Compound, Symmetry, Case, Method, Remark, Result, lab value
K2NiF4-type Ca2SiO4, I4/mmm, +3% biaxial strain in the (100) plane, HSE06+BSE, -, EB of the lowest-lying direct exciton 0.610 eV; EX (lowest bright state) 6.175 eV; n_BSE(589 nm) 1.967, "unstrained Ca2SiO4 (larnite): refractive index = 1.715 (at 589 nm, single tabulated value)"
SrIrNiZn, R3m, -, DFT (PBEsol), -, density of states N(E) averaged over approximately EF ± 0.2 eV 0.564 states/eV per atom; mean Fermi velocity ⟨vF⟩ 3.553 10⁵ m/s; shear modulus (VRH average) 33.31 GPa; E_Hill 88.12 GPa; C11 204.6 GPa; C12 94.10 GPa, -
Be2Zn3S4Se, I-4m2, +1.2% shear strain between [100] and [001], GW (G0W0 from r2SCAN), -, computed min. direct gap 4.248 eV, -
Sc2AuZnSi2, P-6m2, -, r2SCAN meta-GGA, -, volume 17 Å³ per atom, -
BaAgO2, P4/mmm, -, MACE-MPA-0 (machine-learned potential), -, lowest zone-center optical phonon frequency (negative if imaginary) 84.39 cm^-1, -
SrLaNS, R3m, -, r2SCANh, -, computed energy band gap 2.6 eV, -
Ba2AuIn3, Cm, "+3% (001) biaxial strain, out-of-plane dimension fixed", r2SCAN meta-GGA, -, density of states N(E) averaged over approximately EF ± 0.2 eV 0.606 states/eV per atom; energy relative to the unstrained structure 14.57 meV atom⁻¹; mean in-plane stress σ∥ (positive = tensile) 2.359 GPa, -
BaY, P63/mmc, -, HISS+SOC, -, density of states N(E) averaged over approximately EF ± 0.2 eV 1.547 states/eV per atom, -
CoInSi, P21/m, -, PBEsol+DMFT, -, highest long-lived on-site d-electron moment in the paramagnetic (PM) phase 0.102 μ_B; maximum short-time (τ = 0) d-shell moment 1.328 μ_B; m*/m_band 1.219, -
In4GaAs3Sb2, R3m, (11-20)-plane biaxial strain: +1%, PET-OMAD-S (machine-learned potential), without LO-TO splitting, top zone-centre optical mode 213 cm^-1, -
KLuTe2, R-3m, -, PET-OMAD-S+D3(BJ) (machine-learned potential), -, shear modulus (VRH average) 18.07 GPa; E_Hill 46.36 GPa; C11 58.71 GPa; C12 22.82 GPa; C13 26.42 GPa; C33 51.71 GPa, -
CaCuP, P63/mmc, -, RPA@r2SCAN, -, E_f -0.9 eV per atom, -
AlRuAs, P4/nmm, using the MgRuAs cell parameters, DFT (PBEsol), -, density of states N(E) averaged over approximately EF ± 0.2 eV 0.246 states/eV per atom; free-carrier plasma energy averaged over all directions 2.655 eV; in-plane Drude plasma frequency 2.124 eV; intraband plasma frequency ωp (E ∥ c) 3.482 eV; (ρλ)_avg over directions 39.68 10⁻¹⁶ Ω m²; ρλ figure of merit for basal-plane transport 53.81 10⁻¹⁶ Ω m², -
BeZnTe2, P3m1, (0001)-plane biaxial strain: -1.5%, r2SCAN meta-GGA, -, energy relative to the unstrained structure 4.760 meV atom⁻¹; mean in-plane stress σ∥ (positive = tensile) -1.978 GPa, -
HfSnGe2O8, Cmm2, -, r2SCAN meta-GGA, -, lowest zone-center optical phonon frequency (negative if imaginary) 93.95 cm^-1; average lattice thermal conductivity at 300 K 15.02 W m-1 K-1; directionally averaged lattice thermal conductivity at 300 K without isotope scattering 15.28 W m-1 K-1, -
In4Al2PSb5, P3m1, (0001)-plane biaxial strain: -1.5%, r2SCAN+SOC, -, energy relative to the unstrained structure 4.806 meV atom⁻¹; mean in-plane stress σ∥ (positive = tensile) -1.659 GPa, -
Hg3ZnSeTe3, R3m, -, PET-OMAD-S (machine-learned potential), -, shear modulus (VRH average) 13.57 GPa; E_Hill 36.97 GPa; C11 66.01 GPa; C12 34.24 GPa; C13 31.49 GPa; C33 74.63 GPa, -
AgScPbO4, I-4, -, PBE0, -, computed energy band gap 3.0 eV, -
SrRh3Ga2, P6/mmm, -, HSE06 hybrid DFT, -, computed energy band gap 0.0 eV, -
LaFe2C2, I4/mmm, (001)-plane biaxial strain: +3%, r2SCAN meta-GGA, -, density of states N(E) averaged over approximately EF ± 0.2 eV 0.552 states/eV per atom; energy relative to the unstrained structure 17.67 meV atom⁻¹; mean in-plane stress σ∥ (positive = tensile) 8.010 GPa, -
LiAlSnS4, I-4, -, HSE06 hybrid DFT, -, computed energy band gap 3.7 eV, -
Mg2PbS3, P-3m1, -, PET-OMAD-S (machine-learned potential), -, E_f -1.1 eV per atom, -
K4InIBr4, I4/m, -, DFT (PBEsol), -, E_f -1.6 eV per atom, -
CuCN (copper(I) cyanide), P6mm, using the AuCN cell parameters, sX-LDA, -, computed energy band gap 3.2 eV, -
In2O3 (indium oxide), R3m, -, LAK, -, volume 14 Å³ per atom, In2O3 (R-3c): volume = 12.61 Å³/atom (diffraction)
YSc2InN, P4/mmm, -, DFT (PBEsol), -, electrical resistivity at 300 K 23 μΩ cm, -
Ta3TiC4, Pmmm, -, PET-MAD-S 1.6 (machine-learned potential), -, E_f -0.8 eV per atom, -
MgTi2O4, Fd-3m, +1% biaxial strain in the (110) plane, DFT (PBEsol), -, volume 11 Å³ per atom, -
Ti3SSe5, P3m1, -, r2SCAN+rVV10, -, bulk modulus B0 37 GPa, -
BaAlAs2O8, P-3m1, -, HSE06 hybrid DFT, -, density of states N(E) averaged over approximately EF ± 0.4 eV 0.479 states/eV per atom; C11 151.7 GPa; C12 103.5 GPa; C13 33.87 GPa; C33 75.01 GPa; C44 -111.2 GPa, -
T′-lanthanum cuprate, I4/mmm, "-2.25% (100) biaxial strain, out-of-plane dimension fixed", r2SCAN meta-GGA, -, mean nearest-neighbour distance 2.180 Å; smallest first-neighbour distance of lanthanum 2.341 Å; first-shell La bond distance (max.) 2.349 Å, -
Zr2Co, I4/mcm, -, WC, doubtful: it includes the strain energy of another functional's geometry, E_f -0.3 eV per atom, "formation enthalpy = -79.19 kJ/mol (298 K, direct synthesis calorimetry)"